Compound & Space group & Case & lab value & Functional & Remark & Result \\
\hline
CuPtBa$_2$Sb$_2$ & P-6m2 & - & - & r2SCAN & - & density of states within about 0.2 eV of the Fermi level 0.410 states/eV per atom; shear modulus (Hill average) 28.48 GPa; Young's modulus (Hill average) 73.11 GPa; elastic constant C11 112.5 GPa; elastic constant C12 58.21 GPa; elastic constant C13 26.85 GPa \\
Bi$_2$AgAu$_2$Ni$_3$ & Amm2 & using the Ni$_3$Au$_2$AgSn$_2$ cell parameters & - & OFR2 & - & density of states within about 0.2 eV of the Fermi level 0.515 states/eV per atom \\
Co2TaAl & P4/mmm & on the lattice of Ti2TaAl & - & PBEsol & - & density of states within about 0.2 eV of the Fermi level 0.744 states/eV per atom; mean Fermi velocity 2.198 10⁵ m/s; spin polarisation near the Fermi level -26.84 %; shear modulus (Hill average) 39.01 GPa; Young's modulus (Hill average) 92.35 GPa; elastic constant C11 101.9 GPa \\
AlB2-type chromium diboride & - & - & ordered moment 0.5 μB (hexagonal C32 (AlB2-type), single crystal, for Cr, neutron scattering) & r²SCAN+SOC & - & density of states within about 0.2 eV of the Fermi level 0.401 states/eV per atom; largest spin moment on one atom 2.160 μB; largest orbital moment on one atom, in size 0.009 μB \\
Ni$_3$CoZr$_2$Ge$_3$ & Amm2 & +1% isotropic strain within the (001) plane & - & PBEsol & - & density of states within about 0.2 eV of the Fermi level 0.696 states/eV per atom; energy relative to the unstrained cell 3.029 meV/atom; mean in-plane stress, positive in tension 3.379 GPa \\
InAu$_4$Ba$_2$Si$_3$ & P-4m2 & - & - & mBEEF & - & density of states within about 0.2 eV of the Fermi level 0.425 states/eV per atom \\
CuIr$_3$N & Pm-3m & - & - & PBEsol & - & density of states within about 0.2 eV of the Fermi level 0.682 states/eV per atom; shear modulus (Hill average) 89.69 GPa; Young's modulus (Hill average) 244.2 GPa; elastic constant C11 467.1 GPa; elastic constant C12 206.1 GPa; elastic constant C44 69.51 GPa \\
Sn$_2$InAg$_4$Sb & I4/mmm & - & - & r2SCAN & - & density of states within about 0.2 eV of the Fermi level 0.459 states/eV per atom \\
Ni$_3$AgSb$_2$Bi & Cm & ε_[001] = +1.5%, uniaxial & - & LDA & - & density of states within about 0.2 eV of the Fermi level 0.457 states/eV per atom \\
δ-SnAu & - & ε_[0001] = -1.5%, uniaxial & - & LAK & - & density of states within about 0.2 eV of the Fermi level 0.324 states/eV per atom; mean Fermi velocity 12.02 10⁵ m/s; uniaxial stress, positive in tension -1.421 GPa \\
delta′-dititanium nitride & I4$_1$/amd & - & - & vdW-DF-cx & - & density of states within about 0.2 eV of the Fermi level 0.427 states/eV per atom \\
CaPdPO6 & P312 & -1.2% biaxial strain in the (0001) plane & - & HSE06 & doubtful: the average over energy may be far from the value at the Fermi level itself, and can even change the other way & density of states within about 0.2 eV of the Fermi level 0.436 states/eV per atom \\